{"formula": "perovskite rubidium calcium hydride", "xc": "DFT (PBE)", "mean atomic volume [Å³/atom]": 18.7, "expt.": "volume = 18.80 Å³/atom (diffraction)"}
{"formula": "orthorhombic Cs2PtAs2", "sg": "#63", "xc": "r2SCAN meta-GGA", "E_form [eV/atom]": -0.65}
{"formula": "monoclinic Pb5S2I6", "sg": "#12", "xc": "DFT (PBE)", "crystal density [g/cc]": 6.09, "E_hull (compound itself excluded from the hull) [meV per atom]": 23, "cohesive energy per atom [eV/atom]": 2.82, "expt.": "density = 6.76 g/cm³ (monoclinic, calculated from X-ray cell)"}
{"formula": "rhombohedral GaCrS2", "sg": "#166", "xc": "DFT (PBE)", "mean atomic volume [Å³/atom]": 18.4}